Calculated properties

Formula & Space group & Case & Functional & Remark & Result & expt. \\
\hline
Li$_3$NbO$_8$V$_3$ & R-3m & - & PBE+U & not the ground state & largest on-site spin moment 2.015 Bohr magnetons & - \\
O$_8$TaV$_3$ & Cmmm & (100) plane strained biaxially by -1.6% & DFT-PBE & - & largest on-site spin moment 1.337 Bohr magnetons & - \\
CuMnRbS$_2$ & I-4m2 & (001) plane strained biaxially by -4.5% & mBJ & - & largest on-site spin moment 4.240 Bohr magnetons & - \\
CrCsP$_2$Se$_7$ & C2 & -0.5% axial strain in the [100] direction & DFT-PBEsol & - & largest on-site spin moment 3.279 Bohr magnetons & - \\
BiMn2SbO6 & R3 & spins alternating (0001) planes & DFT-PBEsol & - & largest on-site spin moment 4.043 Bohr magnetons; energy relative to the FM-initialized state 77.69 meV per Mn atom & - \\
cadmium chromium sulfide thiospinel & - & (001) plane strained biaxially by +1% & DFT (r2SCAN) & - & largest on-site spin moment 2.809 Bohr magnetons; strain energy 1.206 meV atom⁻¹; mean in-plane stress (negative in compression) 0.991 GPa & unstrained CdCr2S4 (normal cubic spinel, Fd-3m): ordered moment = 3 μB (single crystal, for Cr, 2 K, SQUID magnetometry) \\
Ca$_3$InMnO$_6$ & C2/c & - & DFT (r2SCAN) & - & largest on-site spin moment 3.670 Bohr magnetons & - \\
B$_6$Co$_{20}$Ta$_3$ & Fm-3m & - & DFT-PBE & - & largest on-site spin moment 0.990 Bohr magnetons & - \\
VS2 & - & sheet & DFT (r2SCAN) & - & largest on-site spin moment 1.188 Bohr magnetons & - \\
FeLa$_4$Sb$_9$ & C2/m & - & DFT-PBE & - & largest on-site spin moment 2.610 Bohr magnetons & - \\
Ni$_3$TeO$_6$ (nickel orthotellurate) & R3 & - & B3LYP & - & largest on-site spin moment 1.682 Bohr magnetons & ordered moment = 1.93 μB (for Ni, 1.5 K, neutron powder diffraction) \\
CuGe$_2$NiO$_6$ & C2/c & - & DFT (r2SCAN) & - & largest on-site spin moment 1.710 Bohr magnetons & - \\
Br$_5$Cr$_2$ & C2/c & - & WC & - & largest on-site spin moment 3.411 Bohr magnetons & - \\
HfO$_8$Ti$_2$V & P2 & - & DFT-PBEsol & - & largest on-site spin moment 0.702 Bohr magnetons & - \\
spinel nickel germanate & - & collinear AFM, moments changing sign from one (001) plane to the next & DFT-PBEsol & - & largest on-site spin moment 1.535 Bohr magnetons; energy with respect to the ferromagnetically initialized state 21.13 meV per Ni atom & Ni2GeO4 (cubic, Fd-3m): ordered moment = 2.2 μB (for Ni, 4.2 K) \\
Fe$_3$InO$_6$ & R3 & - & PBE+U & - & largest on-site spin moment 4.221 Bohr magnetons & - \\
AlLa$_2$NiO$_6$ & P4/mmm & (001) plane strained biaxially by -0.5% & DFT (r2SCAN) & doubtful & largest on-site spin moment 0.465 Bohr magnetons & - \\
rock-salt manganese(II) telluride & Fm-3m & - & HSEsol & not the ground state & largest on-site spin moment 4.530 Bohr magnetons & MnTe (NiAs type, P63/mmc): ordered moment = 5 μB (for Mn) \\
CoF$_7$Li$_4$ & F-43m & ε$_{biax}$ = +1.5% in the (001) plane, all other strains zero & DFT-PBE & doubtful & largest on-site spin moment 3.131 Bohr magnetons & - \\
BrPRu & P-6m2 & 1.5 GPa & HSE03 & - & largest on-site spin moment 3.015 Bohr magnetons & - \\
CrI$_6$Ti & R3 & - & DFT-PBEsol & - & largest on-site spin moment 3.208 Bohr magnetons & - \\
perovskite lutetium chromite & - & (001) plane strained biaxially by +1% & DFT-PBEsol & not the ground state & largest on-site spin moment 2.322 Bohr magnetons; strain energy 2.289 meV atom⁻¹; mean in-plane stress (negative in compression) 3.508 GPa & unstrained LuCrO3 (orthorhombic perovskite, Pnma): ordered moment = 2.5 μB (for Cr, neutron diffraction) \\
CeOTe & P3m1 & (11-20) plane strained biaxially by -0.8% & DFT-PBE & - & largest on-site spin moment 0.143 Bohr magnetons; strain energy 0.430 meV atom⁻¹; mean in-plane stress (negative in compression) -0.311 GPa & - \\
Mn2InAsO6 & Cmcm & - & PBE+U & - & largest on-site spin moment 4.610 Bohr magnetons & - \\